Simulation summary

Q: What does rev-vdW-DF2 give for MgSnO2 [#99] (remark: doubtful)?
A: The average electron effective mass is 0.53 m_0.

Q: What does DFT (PBE) give for MgTlH3 [#221] (+3% equibiaxial strain in (110), other strain components zero)?
A: The average nearest-neighbor distance ⟨dNN⟩ is 2.217 angstrom, the minimum first-shell coordination distance d_min of Tl is 2.856 angstrom and the distance from Tl to its farthest first-shell neighbor is 2.942 angstrom.

Q: What does DFT (PBEsol) give for Pb3As2O8 [C2]?
A: The mean atomic volume is 15.2 Å³ per atom.
In the lab, Pb3As2O8 (P21/c) shows a volume of 15.04 Å³/atom (diffraction).

Task: estimate the DFT (PBEsol) result for Cd2STe [#156] (+4.5% equibiaxial strain in (0001), other strain components zero).
Answer: average nearest-neighbor distance ⟨dNN⟩ 2.658 angstrom, minimum first-shell coordination distance d_min of Cd 2.558 angstrom and distance from Cd to its farthest first-shell neighbor 2.860 angstrom